Simulation summary

| formula | space group | system | functional | remark | result | observed |
|---|---|---|---|---|---|---|
| NaGaS2 | I-42d | - | MN12-SX | - | calculated energy band gap 3.7 eV | - |
| Cu4Si | I4/m | - | GGA-PBEsol | - | elastic stiffness coefficient c33 209.6 GPa; elastic stiffness coefficient c44 81.77 GPa; Poisson's ratio (Hill) 0.351; longitudinal wave velocity of the polycrystalline aggregate 5.443 km s⁻¹; transverse elastic wave velocity in the polycrystal 2.604 km s⁻¹; Debye temperature (elastic) 386.7 K | - |
| monoclinic Ba2BiTaO6 | - | +1.5% uniaxial strain along [001] | TASK | - | calculated energy band gap 3.4 eV | Ba2BiTaO6 (R-3): band gap 3.2 eV (film, 40 nm, optical absorption) |
| Al6N3PAs2 | P3m1 | - | SG4 | doubtful: it includes the strain energy of another functional's geometry | formation energy -0.5 eV per atom | - |